First-principles data

Crystal  Symmetry  experiment  Theory  Remark  ω_max(Γ) [cm^-1]
HfNbSn  I4/mmm  -  DFT (PBEsol)  without LO-TO splitting  247
InNbO4  Pnc2  InNbO4 (P2/c): highest zone-centre phonon = 817 cm⁻¹ (powder, Raman spectroscopy)  DFT (PBEsol)  without LO-TO splitting  819